r²SCAN predicts that rhombohedral Sn2Cu3S2 (space group No. 166) (same cell size and shape as Pd3Sn2S2) (remark: doubtful) has a near-Fermi-level density of states (DOS, window half-width ≈ 0.2 eV) of 0.462 states/eV per atom.

MS1 predicts that monoclinic Ag5Pd (space group No. 10) has a near-Fermi-level density of states (DOS, window half-width ≈ 0.4 eV) of 0.268 states/eV per atom.

Experimentally, unstrained AlCuO2 (rhombohedral delafossite, R-3m) has a highest zone-centre phonon of 767.2 cm⁻¹ (Raman spectroscopy). rigid-ion Morse (force field) predicts that 2H-AlCuO2 (space group No. 194) (+1.6% (10-10) biaxial strain, out-of-plane dimension fixed) (remark: without LO-TO splitting) has a top zone-centre optical mode of 902 cm-1.

GGA-PBEsol gives Be3Zn5S7Se (space group P3m1) a formation energy per atom of -0.86 eV per atom.

In experiments on Au2MgF8 (P21/c), the volume is 14.02 Å³/atom (diffraction). r2SCAN+rVV10+SOC predicts that monoclinic Au2MgF8 (space group No. 12) has an atomic volume of 13.4 Å³ per atom.

HSEsol gives trigonal Zn5CdS5Se (space group No. 156) an atomic volume of 20.6 Å³ per atom.

PET-OMat-S (machine-learned potential) predicts that tetragonal Al2ScN3 (space group No. 119) (-2.25% [100] uniaxial strain) has an atomic volume of 11.8 Å³ per atom.

In experiments on ZrO2 (monoclinic, P21/c), the smallest direct gap is 5.3 eV (electron energy loss spectroscopy). DD-r2SCANH gives anatase-type ZrO2 (space group No. 141) a calculated direct band gap of 6.894 eV.

DFT-LDA gives Cu3Hg2In3Te8 (space group P-4) (remark: doubtful: it includes the strain energy of another functional's geometry) a formation energy per atom of -0.18 eV per atom.

GGA-PBEsol gives hexagonal InAg3Au2 (space group No. 187) a bulk resistivity × MFP, basal plane of 10.63 10⁻¹⁶ Ω m², a ρ0 × λ (∥ c) of 12.19 10⁻¹⁶ Ω m², a Poisson's ratio (Hill) of 0.408, a polycrystalline longitudinal elastic wave velocity vl of 3.381 km s⁻¹, a transverse acoustic velocity vT in polycrystalline form of 1.333 km s⁻¹ and a Debye temperature from elastic constants of 172.6 K.

HSE gives monoclinic BiLaO2Se (space group No. 11) a formation energy per atom of -2.07 eV per atom.

GGA-PBEsol predicts that rhombohedral ordered PbMgS1.5Se0.5 (space group No. 166) has a lowest Γ-point phonon frequency excluding acoustic modes (imaginary reported as negative) of 49.19 cm-1.